DFT results

compound; space group; system; theory; remark; result; measured
ScCu3; Pmmn; -; DFT-r2SCAN; -; net moment 0.00 μB/atom; -
CaIn5O8; R-3m; -; DFT-r2SCAN; -; "spin polarisation of the current, negative for the minority spin 0.00 %; lowest plasma frequency of any direction 2.96 eV; highest plasma frequency of any direction 3.18 eV; resistivity times mean free path 43.1 10⁻¹⁶ Ω m²; resistivity times mean free path, along the best axis 40.4 10⁻¹⁶ Ω m²; resistivity times mean free path, along the worst axis 44.5 10⁻¹⁶ Ω m²"; -
magnesium germanium diarsenide (MgGeAs2); I-42d; -; DD-RSH-CAM with spin-orbit coupling; -; computed excess of the least direct gap over the band gap by DD-RSH-CAM 0.00 eV; -
Cu8Ge; I4/mmm; -; DFT-r2SCAN; -; energy of formation 0.01 eV/atom; -
SrBiO2I; Cmcm; -; rev-vdW-DF2; -; volume 23.0 Å³/atom; volume 22.80 Å³/atom (diffraction)
NaBa2O; Cmme; -; DFT-r2SCAN; -; "width of the clear window above the lowest plasmon 0.68 eV; width of the hyperbolic range of photon energy 0.00 eV; chroma C* 20; lightness L* 73; redness a* 6; yellowness b* 19"; -
perovskite LuGaO3; -; (001) slab; DFT-r2SCAN; -; surface energy 1.61 J/m2; -
GaTi3N2; P63/mmc; (10-10) surface; DFT-r2SCAN; -; work function 3.56 eV; -
HfMoC2; P63/mmc; temperature: 300, grain: 20; DFT-r2SCAN; "without scattering by electrons; metallic, and in good metals electrons carry most of the heat; the lattice part leaves out scattering by electrons, so may be too high"; "lattice thermal conductivity in its best direction at 300 K by the Boltzmann equation in r2SCAN 83.03 W/(m K); mean lattice thermal conductivity with one isotope of each element at 300 K by the Boltzmann equation in r2SCAN 101.41 W/(m K); lattice thermal conductivity along a at 300 K by the Boltzmann equation in r2SCAN 83.03 W/(m K); lattice thermal conductivity along b at 300 K by the Boltzmann equation in r2SCAN 83.03 W/(m K); lattice thermal conductivity along c at 300 K by the Boltzmann equation in r2SCAN 34.57 W/(m K)"; -
LiCdGaS3; Cm; carriers: holes, per-atom: 0.05; DFT-r2SCAN; -; "superconducting temperature with 0.05 holes per atom in r2SCAN 0.0 K; superconducting temperature by anisotropic theory with 0.05 holes per atom in r2SCAN 0.0 K; electron-phonon coupling λ with 0.05 holes per atom in r2SCAN 0.193; logarithmic mean energy of the phonons that couple with 0.05 holes per atom in r2SCAN 13.2 meV"; -
Mg3Ag2Ga9; Immm; (012) slab; DFT-r2SCAN; perhaps lowered by a distortion; surface energy 0.70 J/m2; -
AlZr4N3; P63/mmc; -; Meep, on r2SCAN; -; "wire-grid extinction ratio at 365 nm 16.8 dB; wire-grid transmittance at 365 nm 61 %"; -
vanadyl molybdate (VMoO5); P4/n; -; r2SCAN+U+rVV10; -; "largest atomic moment 0.67 μB; magnetisation 0.00 T; lead of parallel spins over the best other order -8 meV per magnetic atom"; ordered moment 0.41 μB (for V, 2 K, neutron powder diffraction)
pyrochlore lanthanum hafnium oxide; Fd-3m; temperature: 300; DFT-r2SCAN; -; "lattice thermal conductivity in its best direction at 300 K by the Boltzmann equation in r2SCAN 2.96 W/(m K); mean lattice thermal conductivity with one isotope of each element at 300 K by the Boltzmann equation in r2SCAN 2.96 W/(m K); share of the heat-carrying phonons' scattering that is by four-phonon collisions at 300 K by the Boltzmann equation in r2SCAN 15.7 %; free path beyond which half of the heat is carried at 300 K by the Boltzmann equation in r2SCAN 24.7 nm; lattice thermal conductivity along a at 300 K by the Boltzmann equation in r2SCAN 2.96 W/(m K); lattice thermal conductivity along b at 300 K by the Boltzmann equation in r2SCAN 2.96 W/(m K)"; -
CdGaAsS; R3m; -; r2SCAN+rVV10; -; bulk modulus 68 GPa; -
ZrTiW4; F-43m; -; r2SCAN, with independent particles; -; "film's extinction coefficient k at 193 nm 2.78; film's refractive index n at 193 nm 1.38; thickness for an optical density of 3 at 193 nm 39 nm"; -
YMn2Ge2; I4/mmm; -; DFT-r2SCAN; -; energy of formation -0.59 eV/atom; -
type-I clathrate Ba4Au3Si20; -; -; DFT-r2SCAN; -; net moment 0.00 μB/atom; -
Ba2Hf3O8; C2/m; -; PBE0; -; "electronic permittivity 3.43; lowest optical vibration at Γ 87 cm⁻¹; highest vibration at Γ, with the longitudinal shift 669 cm⁻¹"; -
Ba3Sc2O6; I4/mmm; -; HSE06, of the electrons alone, at long wavelengths; -; "birefringence 0.013; refractive index 1.938"; -
PdSO4; C2/c; -; DFT-HSE06; -; computed band gap 3.14 eV; -
BaSi4O9; P-6c2; (10-12) slab; DFT-r2SCAN; -; surface energy 1.22 J/m2; -
Zn2TaN3; Cmc21; -; DFT-HSE06; -; energy of formation -0.35 eV/atom; -
Er4Os7Ge6; Im-3m; -; DFT-r2SCAN; -; "plasma energy in r2SCAN 2.63 eV; resistivity at 300 K of a square wire 8 nm wide in r2SCAN 134.1 μΩ cm; phonon-limited resistivity at 77 K by Ziman's formula in r2SCAN 20.62 μΩ cm; Drude lifetime of the electrons at 300 K 6.44 fs; rise of the phonon-limited resistivity with temperature at 300 K in r2SCAN 0.351 % per K; ratio of the highest to the lowest resistivity by direction in r2SCAN 1.00"; -
AlGe; F-43m; -; DFT-r2SCAN; -; "density 3.43 g/cm³; energy above competing phases 266 meV/atom; cohesive energy 3.47 eV/atom; states at Fermi level 0.64 per eV per atom"; -
Tb2V2O7; Fd-3m; -; r2SCAN+U; -; bulk modulus 214 GPa; -
ZrAl2Ge; I4/mmm; -; r2SCAN+rVV10; -; "density 5.26 g/cm³; energy above competing phases 30 meV/atom; cohesive energy 4.87 eV/atom; states at Fermi level 0.40 per eV per atom"; -
CaCeV2O8; I-4m2; -; DFT-HSE06; -; volume 13.6 Å³/atom; -
Ca3Fe2Hf2SiO12; I41/acd; -; Boltzmann equation in r2SCAN+U; -; "share of the lattice thermal conductivity that is tunnelling between modes at 300 K by the Boltzmann equation in r2SCAN+U 18.23 %; mean width of the phonons, as a share of their frequency, at 300 K by the Boltzmann equation in r2SCAN+U 1.73 %"; -
cubic cadmium peroxide; Pa-3; -; Boltzmann equation in r2SCAN; -; "share of the lattice thermal conductivity that is tunnelling between modes at 300 K by the Boltzmann equation in r2SCAN 3.28 %; ratio of the best direction's lattice thermal conductivity to the worst's at 300 K by the Boltzmann equation in r2SCAN 1.00; lattice thermal conductivity in its worst direction at 300 K by the Boltzmann equation in r2SCAN 9.78 W/(m K); mean width of the phonons, as a share of their frequency, at 300 K by the Boltzmann equation in r2SCAN 1.90 %; mean lattice thermal conductivity in r2SCAN at 300 K 9.78 W/(m K)"; -
MgHg2Cd2Te5; I-4m2; (001) surface; r2SCAN+rVV10; -; surface energy 0.23 J/m2; -
SrCaCu2O4; P4/mmm; -; r2SCAN+U; -; computed band gap 0.75 eV; -